DFT results

| formula | symmetry | case | method | remark | result | measured |
|---|---|---|---|---|---|---|
| Co2PdCuO | P4/mmm, tetragonal | - | LDA (VWN) | doubtful: it includes the strain energy of another functional's geometry | energy of mixing ΔE_mix (reference states: Pd3CuO and Co3CuO, both in space group Pm-3m) 31.74 meV atom⁻¹ | - |
| tetradymite-type Sb2SeTe2 | - | - | HSE | - | computed widest DOS gap near the Fermi level EF 0.469 eV; computed energy gap between occupied and unoccupied states 0.469 eV | band gap = 0.34 eV (296 K, optical transmission) |
| HMnCl3 | - | In on the Mn site in a sheet, site fraction 1/6 | r²SCAN | not the ground state | substitution energy E_sub 1.9 eV | - |
| half-Heusler ZrIrAs | F-43m, cubic | - | DSH | - | computed widest DOS gap near the Fermi level EF 0.949 eV; computed energy gap between occupied and unoccupied states 0.949 eV | - |
| SnGe2Se2Te | P3m1, trigonal | - | GGA-PBEsol | - | E_form -0.3 eV per atom | - |
| InGaLu2O6 | C2/m, monoclinic | - | r²SCAN | - | electron band mass 0.31 m0 | - |
| Fe5Ni7 | C2/m, monoclinic | - | MACE-MPA-0 (machine-learned potential) | - | bulk modulus B0 180 GPa | - |
| WCo8 | I4/mmm, tetragonal | (001) slab, 3.5 Å thick film | HSEsol | - | density of states within about 0.2 eV of the Fermi energy 0.149 states/eV per atom; spin polarisation of the electronic states near the Fermi level -33.50 %; maximum local spin moment 2.169 μB | - |
| Cd2Zn3SeSTe3 | Cm | - | PET-MAD-S 1.6+D3(BJ) (machine-learned potential) | - | bulk modulus B0 50 GPa | - |
| V2WSi2 | P4/mbm, tetragonal | (100) slab, 19.3 Å thick film | r²SCAN | - | specific surface energy 2.5 J/m2 | - |
| Ag2RhBr6 | P-31m, trigonal | nanosheet, layer count 1 | r2SCAN+D3(BJ) | - | WF 6.5 eV | - |
| MoCo3Si5 | P3m1 | (11-20) surface, 3.8 Å film | r2SCAN+rVV10 | - | density of states within about 0.2 eV of the Fermi energy 0.553 states/eV per atom | - |
| Hf4ZrS2Se8 | P3m1, trigonal | neutral Zr self-interstitial, 45-atom supercell, referenced to the pure elements | rVV10 | - | formation energy E_f -0.9 eV | - |
| Ta2Rh2In | I4/mmm, tetragonal | (001) slab, 8.4 Å thick film | r²SCAN | - | mean nearest-neighbour distance 2.660 Å; geometric slab thickness excluding atomic radii 6.550 Å; minimum distance between any two atoms 2.589 Å | - |
| TaSe4 | C2/c | neutral Se-on-Ta antisite, 30-atom cell | r2SCAN+SOC | - | density of states within about 0.4 eV of the Fermi energy 0.256 states/eV per atom | - |
| B4AlSbP2As2 | Imm2, orthorhombic | - | LDA | - | density of states within about 0.4 eV of the Fermi energy 0.119 states/eV per atom | - |